Computed values

Formula	Space group	expt.	Method	Remark	Formation energy [eV per atom]
Hg₂Pb₄Se₄TeS	Cm	-	hybrid DFT (HSE06)	-	-0.37
cobalt platinum tungsten phosphide CoPtW₂P₄	P3̄m1	-	SevenNet-0 (machine-learned potential)	doubtful: it relaxed to a cell whose proportions differ from the given one's by over 8%	-0.45
Tl₂Y₂SSe₃	P3m1	-	DFT (LDA)	-	-1.42
CrB-type vanadium monoboride	-	formation enthalpy -33.1 kcal/mol (298 K)	SCAN+rVV10	-	-0.89
strontium aluminate (SrAl₂O₄)	C2	SrAl2O4 (α, P21): formation enthalpy -2338.9 kJ/mol (298 K)	r2SCAN+D3(BJ)	doubtful: it includes the strain energy of another functional's geometry	-3.34
ZrAuZn2	F-43m	-	PET-OMAD-S (machine-learned potential)	-	-0.39
barium silver bismuth telluride BaAgBiTe₃	P2₁/m	-	DFT (r2SCAN)	-	-0.85
Ta₃Nb₃Cd₃Ag intermetallic	Amm2	-	DFT (LDA)	doubtful: it includes the strain energy of another functional's geometry	0.13
zirconium indium boride Zr₃InB	Pm3̄m	-	PET-MAD-S 1.6 (machine-learned potential)	-	-0.48
GaHg₂AgSe₃S	Cm	-	PET-OMAD-S (machine-learned potential)	-	-0.31
BSF	R3m	-	PET-MAD-S 1.6+D3(BJ) (machine-learned potential)	-	-1.66
calcium indium germanide CaIn₂Ge₂	P3̄m1	-	optB88-vdW	-	-0.30
Ti₂ZrZn₃ intermetallic	P4/mmm	-	rev-vdW-DF2	doubtful: it includes the strain energy of another functional's geometry	-0.23
calcium hafnium zirconium nitride Ca₃Hf₂ZrN₆	C2/m	-	hybrid DFT (HSE06)	-	-1.63
ZnInTlSiTe₄	I222	-	BEEF-vdW	-	-0.27
Sn₇S₂SeTe₄	R3m	-	rev-vdW-DF2	doubtful: it includes the strain energy of another functional's geometry	-0.40
ScPdAuSn intermetallic	F4̄3m	-	hybrid DFT (HSE06)	-	-0.83
Zn₃HgS₂Te₂	R3m	-	vdW-DF3-opt2	-	-0.44
In₃AsSb₂	Imm2	-	DFT (LDA)	doubtful: it includes the strain energy of another functional's geometry	-0.11
Ga₂BAlN₃As	Pm	-	MACE-MPA-0 (machine-learned potential)	-	-0.50
zinc hafnium nitride ZnHfN₂	I4₁/amd	-	PET-OMat-S (machine-learned potential)	-	-0.98
Mn2GeTe4	I-42m	-	DFT (PBEsol)	-	0.03
Ni3Sn	P63/mmc	formation enthalpy -93.8 kJ/mol, or -0.243 eV per atom	WC	doubtful: it includes the strain energy of another functional's geometry	-0.22
RbSrBiBr6	P312	-	optPBE-vdW	-	-1.74